Within HSE06 hybrid DFT, Fe7PdB4 (Immm) (close pair) (remark: doubtful: it includes the strain energy of another functional's geometry) is found to have a pair interaction energy E_int (negative values indicate attraction) of 0.093 eV.
Within r2SCAN meta-GGA, an iron-for-copper substitution in CuCr2Te4 (I41/amd, no. 141) (1/4 substitution) is found to have a maximum site-projected spin moment of 3.273 μ_B.
Pb3CdSSe3 (Imm2, no. 44) was studied in rVV10 (remark: without LO-TO splitting), where its highest phonon wavenumber at q = 0 (without LO–TO splitting) equals 202 cm⁻¹.
A platinum-for-ruthenium substitution in MgSc3Ru2 (P4/mmm, no. 123) (1/8 substitution) was studied in r2SCAN+rVV10, where its substitutional energy equals -1.55 eV.
Within PET-OMat-S (machine-learned potential), a neutral vacancy on the aluminum sublattice in Cu2InAlO4 (C2/m, no. 12) (vs. pure elements, 32 atoms/cell) is found to have an E_f of 8.55 eV.
A gold-for-aluminum substitution (site 1 of 3) in WAl5 (P6322, no. 182) (1/30 substitution) was studied in vdW-DF-C09 (remark: doubtful: it includes the strain energy of another functional's geometry), where its substitutional energy equals 0.83 eV.
Within PET-OMat-S (machine-learned potential), BaAg2GeS4 (I222, no. 23) is found to have a V/N of 24.7 Å³ per atom. As measured, BaAg2GeS4 (I-42m) has a volume of 23.36 Å³/atom (diffraction).
A neutral vacancy on the chromium sublattice (site 1 of 2) in CrIr2Rh (Amm2, no. 38) (supercell of 32 atoms) was studied in r2SCAN meta-GGA, where its average nearest-neighbor outward relaxation at the defect site equals -0.018 Å and its largest displacement of a host atom equals 0.033 Å.
Te (tellurium) (P212121, no. 19) was studied in TASK, where its calculated minimum direct band gap equals 1.150 eV. In the lab, Te (hexagonal, P3121) shows a band gap of 0.33 eV.
A platinum-for-vanadium substitution in Mg3V2O8 (magnesium orthovanadate) (Cmce, no. 64) (1/4 substitution) was studied in DFT (PBEsol) (remark: doubtful: the cell isn't fully relaxed), where its substitutional energy equals 10.48 eV.
A neutral vacancy on the palladium sublattice (8-fold site) in HfTi3Pd2 (P4mm, no. 99) (vs. pure elements, 24 atoms/cell) was studied in HSE06 hybrid DFT (remark: doubtful: it includes the strain energy of another functional's geometry), where its E_f equals 2.83 eV.
Within PET-MAD-S 1.6 (machine-learned potential), CsGeTaS5 (P-1, no. 2) is found to have a formation energy of -1.06 eV per atom.
The (100) surface of Ga5As3Sb2 (I-4m2) (6.2 Å film) was studied in SevenNet-l3i5 (machine-learned potential), where its E_surf equals 0.49 J m-2.
Within HISS, a (010) slab of TiCoNi2Al2 (Cmmm, no. 65) (18.6 Å thick) is found to have an electronic DOS in a window of about ±0.2 eV centered on the Fermi energy of 0.264 states/eV per atom.
Within r2SCAN+rVV10, As substituting for Te (next to 3 Bi and 3 Ge) in hexagonal Ge2Bi2Te5 (P-3m1) (1 in 20) (remark: doubtful) is found to have a substitutional energy of 0.80 eV.
InBP2 (P3m1, no. 156) was studied in DFT (PBEsol), where its calculated bandgap energy equals 0.00 eV.
A 2D form of CaGe2P2 (R-3m, no. 166) (2 ML) was studied in DFT-LDA, where its electronic DOS in a window of about ±0.2 eV centered on the Fermi energy equals 0.100 states/eV per atom.
As substituting for O (site 2 of 2) in Pb3O4 (P42/mbc) (1 in 16) was studied in MACE-MPA-0 (machine-learned potential), where its substitutional energy equals 3.16 eV.
SnGeTe3 (P-31m, no. 162) was studied in HISS, where its calculated bandgap energy equals 0.00 eV.
Within r2SCAN meta-GGA, a (100) slab of BaPdGe3 (thickness ~9 Å, Ni replacing the outermost Pd atoms) is found to have a workfunction of 3.60 eV.
Within DFT-LDA, a gallium-for-zinc substitution in Sc4AgZn2In (R-3m, no. 166) (1/8 substitution) is found to have an electronic DOS in a window of about ±0.4 eV centered on the Fermi energy of 0.893 states/eV per atom.
The neutral silicon self-interstitial in Y2Ru3RhSi4 (P-4m2, no. 115) (supercell of 30 atoms) was studied in HSE06 hybrid DFT, where its electronic DOS in a window of about ±0.4 eV centered on the Fermi energy equals 0.308 states/eV per atom.
Within MS-B86bl, the (110) surface of Nb8Sn (I4/mmm) (13.9 Å film) (remark: doubtful: it includes the strain energy of another functional's geometry) is found to have an E_surf of 2.58 J m-2.
A (100) slab of SrPd2GaSn (P4/nmm, no. 129) (4.6 Å thick) was studied in DFT-LDA, where its electronic DOS in a window of about ±0.2 eV centered on the Fermi energy equals 0.478 states/eV per atom.
Bi5SbS3Te6 (Cm, no. 8) was studied in r2SCAN+D3(BJ), where its cell length a equals 22.07 Å, its lattice parameter b equals 4.248 Å, its c-axis length equals 11.31 Å, its density equals 7.021 g cm⁻³, its average nearest-neighbour interatomic distance equals 2.935 Å and its lattice parameter β (conventional cell) equals 115.2 degrees.
Within r2SCAN meta-GGA, a (11-20) slab of CsIBr2 (cesium dibromoiodide) (R-3m, no. 166) (6.4 Å thick) is found to have a calculated bandgap energy of 2.30 eV.
Within SCAN, a 2D form of BaPb2C2O6F2 (R-3m, no. 166) (3 ML) is found to have a calculated minimum direct band gap of 4.434 eV.
Within r2SCAN meta-GGA, Y2Mn3NiSi4 (P-4m2) is found to have a total magnetic moment per atom of 0.83 μB per atom.
Within SevenNet-l3i5 (machine-learned potential), the (100) surface of FeIr2Ni (I-4m2) (7.3 Å film) is found to have an E_surf of 2.33 J m-2.
Within PET-OMat-S (machine-learned potential), Ru2PtNiAl4 (P4/mmm, no. 123) is found to have a polycrystalline shear modulus in the Voigt-Reuss-Hill approximation of 94.10 GPa, a Hill-averaged Young's modulus of 240.6 GPa, an elastic constant C11 of 274.8 GPa, an elastic constant C12 of 144.7 GPa, an elastic constant C13 of 116.7 GPa and an elastic constant C33 of 323.5 GPa.
A bismuth-for-tin substitution (4-fold site) in Ca2Rh4GaSn3 (C222, no. 21) (1/9 substitution) was studied in DFT-LDA (remark: doubtful: it includes the strain energy of another functional's geometry), where its substitutional energy equals 0.91 eV.
Within SevenNet-0 (machine-learned potential), Ga2BN2P (Imm2) is found to have a bulk modulus B of 108 GPa.